When monoclinic ordered Zr<sub>0.25</sub>Ti<sub>0.75</sub>N in C2/m (+1% (010) biaxial strain) is calculated with DFT-PBE, the mean atomic volume is 10 Å³ per atom.
When tetragonal WReO<sub>6</sub> in P4/mmm (-0.75% (001) biaxial strain) is calculated with SevenNet-0 (machine-learned potential), the mean atomic volume is 14 Å³ per atom.
When NiZnSe2 in R-3m (-1.6% biaxial strain in the (0001) plane) is calculated with PET-OMat-S (machine-learned potential), the mean atomic volume is 17 Å³ per atom.
When trigonal Pb<sub>5</sub>C<sub>4</sub>Ge in P3m1 (under 3 GPa) is calculated with CHGNet 0.3.0 (machine-learned potential) (remark: doubtful: it relaxed to a cell whose proportions differ from the given one's by over 8%), the mean atomic volume is 20 Å³ per atom.
We ran DFT-PBE on tetragonal Ti<sub>2</sub>Ta<sub>2</sub>NbCo<sub>5</sub> in P4/mmm (+3% (110) biaxial strain) and found that its mean atomic volume is 14 Å³ per atom.
When W3MoS2Te6 in Pm (-2.4% uniaxial strain along [100]) is calculated with r2SCAN+D3(BJ), the mean atomic volume is 24 Å³ per atom.
We ran PET-OMAD-S (machine-learned potential) on trigonal ordered Sc<sub>0.5</sub>Ga<sub>0.5</sub>N in P3m1 (-1% (11-20) biaxial strain) and found that its mean atomic volume is 13 Å³ per atom.
We ran PET-OMat-S (machine-learned potential) on HfTi6N7 in I4/mmm (+2% biaxial strain in the (001) plane) and found that its mean atomic volume is 10 Å³ per atom.
We ran DFT-PBE on SiGe in I-4m2 and found that its mean atomic volume is 17 Å³ per atom.
We ran PBE+D3(BJ) on hexagonal ordered GaSe<sub>0.5</sub>S<sub>0.5</sub> in P-6m2 and found that its mean atomic volume is 23 Å³ per atom.
We ran DFT-PBEsol on hexagonal ScOs<sub>2</sub> in P6<sub>3</sub>/mmc and found that its mean atomic volume is 16 Å³ per atom.
When orthorhombic ordered Hf<sub>0.5</sub>Ti<sub>0.5</sub>Ge in Pmma (+1.2% (001) biaxial strain) is calculated with MACE-MPA-0 (machine-learned potential) (remark: doubtful), the mean atomic volume is 18 Å³ per atom.
We ran DFT-PBEsol on tetragonal PdCo<sub>4</sub> in I4/mmm and found that its mean atomic volume is 11 Å³ per atom.
When Hf2TaNbN4 in P-6m2 (P-6m2 order with 20% unlike pairs) is calculated with DFT-PBEsol, the mean atomic volume is 11 Å³ per atom.
We ran PET-OMat-S (machine-learned potential) on trigonal LuYO<sub>3</sub> in P3m1 and found that its mean atomic volume is 13 Å³ per atom.
When orthorhombic HfTiN in Cmmm ([010] axis strained uniaxially by -2%) is calculated with PET-OMAD-S (machine-learned potential), the mean atomic volume is 13 Å³ per atom.
When trigonal TiMo<sub>3</sub>CN<sub>3</sub> in P3m1 (+0.8% (0001) biaxial strain) is calculated with DFT-r2SCAN, the mean atomic volume is 10 Å³ per atom.
We ran optB88-vdW on 1T-SnSe2 in P-3m1 and found that its mean atomic volume is 27 Å³ per atom. In the lab, it shows a volume of 25.64 Å³/atom (diffraction).
We ran PET-OMAD-S (machine-learned potential) on orthorhombic NbW<sub>2</sub>Mo<sub>2</sub>Si<sub>10</sub> in Fmmm (-0.8% (100) biaxial strain) and found that its mean atomic volume is 13 Å³ per atom.
We ran EAM (force field) on tetragonal Fe<sub>5</sub>Co<sub>4</sub>Ni in P4/mmm (-0.5% (001) biaxial strain) and found that its mean atomic volume is 11 Å³ per atom.
When tetragonal BAlN<sub>2</sub> in P-4m2 is calculated with DFT-PBE, the mean atomic volume is 8 Å³ per atom.
When Si4Ge3Sn in Pm (+1.5% biaxial strain in the (100) plane) is calculated with GFN1-xTB (tight binding), the mean atomic volume is 24 Å³ per atom.
We ran DFT (LDA) on trigonal TiSnS<sub>4</sub> in P-3m1 (+2.4% (0001) biaxial strain) and found that its mean atomic volume is 20 Å³ per atom.
We ran GFN1-xTB (tight binding) on trigonal TiPt<sub>3</sub>S<sub>6</sub>Se<sub>2</sub> in P3m1 (+1.2% (0001) biaxial strain) and found that its mean atomic volume is 17 Å³ per atom.